Computed values

At the PBEsol level, Be7CdS5Se3 in P3m1 shows a hole effective mass (harmonic mean over directions) of 0.666 m_0.
According to PBEsol, ScCaSe2 in R-3m has a bulk modulus K of 69 GPa.
At the HSE06 level, WGe2 (tungsten digermanide) in I4/mmm (+1% uniaxial strain along [110]) shows a lowest optical-branch frequency at the BZ center (negative for an imaginary mode) of 157.1 cm⁻¹.
According to SevenNet-0+D3(BJ) (machine-learned potential), orthorhombic diantimony triselenide in Pnma (-1% biaxial strain in the (010) plane) (remark: without LO-TO splitting) has a top zone-centre optical mode of 194 cm⁻¹. When unstrained Sb2Se3 (orthorhombic Pbnm, Pnma) is measured, the highest zone-centre phonon is 213.3 cm⁻¹ (single crystal, Raman spectroscopy).